formula, space group, functional, V/N [Å^3/atom], experiment
Mn4GaC2As, "P-6m2, No. 187", GGA-PBEsol, 10.7, -
SmRh2Ge2, "I4/mmm, No. 139", GGA-PBEsol, 17.7, -
BaSrAgB2S6, "Cm, No. 8", GGA-PBEsol, 21.5, -
ordered Al0.25In0.75As0.25Sb0.75, "Cm, No. 8", r2SCAN meta-GGA, 31.9, -
SrCuP, "P-6m2, No. 187", PET-OMat-S (machine-learned potential), 21.0, -
TaRu3Ge2, P4/mmm, GGA-PBEsol, 14.1, -
Rb2HOBr, "P21/m, No. 11", GGA-PBEsol, 25.6, -
ordered BaAl0.5Ga1.5O4, "P3, No. 143", SevenNet-0+D3(BJ) (machine-learned potential), 15.9, -
ordered Cd0.75Hg0.25Se, "Pmc21, No. 26", Stillinger-Weber (force field), 27.8, -
SrCaZnN2, "I4mm, No. 107", DFT-LDA, 16.5, -
Y3AgZn2, "P4/mmm, No. 123", r2SCAN meta-GGA, 23.0, -
CsAlSe2, "C2/c, No. 15", SevenNet-l3i5 (machine-learned potential), 37.2, -
Pd4Ag5, "I4/mmm, No. 139", r2SCAN meta-GGA, 16.2, -
TaV3Fe4P4, "Pm, No. 6", GGA-PBEsol, 11.5, -
NiCuAl4, "P-3m1, No. 164", r2SCAN meta-GGA, 13.8, -
TiAl12, Im-3, DFT-LDA, 16.3, -
CdZnTe2, Pmc21, HSE06 hybrid DFT, 32.0, -
NiAu2CuSn2, "Immm, No. 71", GGA-PBEsol, 17.3, -
CuCdGaS3, Cm, r2SCAN meta-GGA, 20.7, -
BaCu2Si, C2/m, HISS, 21.6, -
gallium(II) sulfide, "I4/mcm, No. 140", r2SCAN meta-GGA, 21.2, GaS (P63/mmc): volume 21.57 Å³/atom (diffraction)
TaTi3Mo2Pt2, "I4mm, No. 107", EAM (force field), 16.6, -
MgAl2Se2Te2, "C2, No. 5", PET-OMat-S+D3(BJ) (machine-learned potential), 28.1, -
hexagonal lanthanum(III) oxide, "P-3m1, No. 164", GGA-PBEsol, 16.0, La2O3 (Ia-3): volume 18.62 Å³/atom (diffraction)